Calculated properties

tetradymite-type Sb$_2$SeTe$_2$ (+3.6% uniaxial strain along [0001]) was studied in PBE+D3(BJ) (remark: without LO-TO splitting), where its highest Γ-point phonon frequency equals 183 1/cm. Experimentally, unstrained Sb2SeTe2 (rhombohedral tetradymite-type, R-3m) has a highest zone-centre phonon of 168 cm⁻¹ (300 K, polarised micro-Raman).
Within PBE, Pt5S7Se3 in P3m1 (P3m1 order with 20% unlike pairs) is found to have an electronic density of states near the Fermi level (within about 0.4 eV) of 0.160 states/eV per atom.
LaYTe3 in P3m1 was studied in LDA, where its enthalpy of formation equals -1.4 eV/atom.
Within PBE, IrMn$_6$Pt in P$\bar{6}$m2 (+1.5% biaxial strain in the (0001) plane) is found to have a density of states at the Fermi level of 0.808 states/eV per atom, a strain energy E$_s$ of 8.904 meV per atom and an avg. in-plane stress (+ = tension) of 7.751 GPa.